| crystal | space group | system | method | volume [Å³/atom] | expt. |
|---|---|---|---|---|---|
| Zn2B2O5 | P-1 | no spin | r²SCAN | 9.6 | - |
| NaYCl4 | P-1 | - | r²SCAN+rVV10 | 24.4 | - |
| WAlB MAB phase | - | - | PBE | 11.7 | - |
| LiFe2NbO6 | Fdd2 | - | r²SCAN+U | 10.9 | - |
| Ni3Fe2GeO8 | R3m | - | r²SCAN | 10.1 | - |
| Na2MnP | Cmcm | - | r²SCAN | 21.4 | - |
| Li3AlP2 | Ibam | - | LAK | 16.7 | - |
| MoF3 | Pnma | - | HSE06 | 15.4 | MoF3 (Pm-3m): volume 14.81 Å³/atom (diffraction) |
| U9Ge2C8 | I4/mmm | - | PBE | 15.9 | - |
| W2IrB2 | Cmmm | - | r²SCAN | 11.3 | - |
| Ag2RhO2(AsO4) | P-1 | - | r²SCAN | 13.0 | - |
| TlLu5S8 | C2/m | - | r²SCAN | 25.0 | - |
| Ti4WC5 | R-3m | - | r²SCAN | 10.2 | - |
| KCoPO4·H2O | Pc | - | r²SCAN+U | 11.0 | - |
| BeGa2S4 | I-4 | - | HSEsol | 18.7 | - |
| Se | Im-3m | - | PBE | 25.0 | Se (P21/c): volume 30.13 Å³/atom (diffraction) |
| Gd2RhPd3Sn2 | Pn-3m | - | PBE | 19.7 | - |
| LiAlP2S6 | P312 | - | r²SCAN | 20.1 | - |
| Li3YNiSi2 | P4/nmm | - | PBE | 17.3 | - |
| VIBr | Pnma | - | r²SCAN | 28.8 | - |
| K2BaMo2O8 | R-3m | - | r²SCAN+rVV10 | 16.7 | - |
| Cs2TiSe3 | Cmcm | - | HSEsol | 33.9 | - |
| CsNa2NbSe4 | I-42m | - | PBE | 34.4 | - |
| Cs5KS2 | I4/mcm | - | PBE | 65.1 | - |
| Na2Fe(SO4)2·2H2O | P-1 | - | r²SCAN | 10.2 | - |
| Zr2In | P63/mmc | - | r²SCAN | 22.4 | - |
| CN2S2Cl2 | Cmme | - | r²SCAN+D4 | 20.3 | - |
| CoP2O6 | C2 | - | r²SCAN+U | 13.1 | CoP2O6 (C2/c): volume 11.84 Å³/atom (diffraction) |
| LiAlTe2 | P41212 | - | r²SCAN | 31.3 | - |
| Rb3AuH5 | I4/mcm | - | r²SCAN | 20.8 | - |
| K2PtAs2 | Cmcm | - | optB86b-vdW | 27.5 | - |
| MgCoB | P4/nmm | - | r²SCAN+rVV10 | 11.4 | - |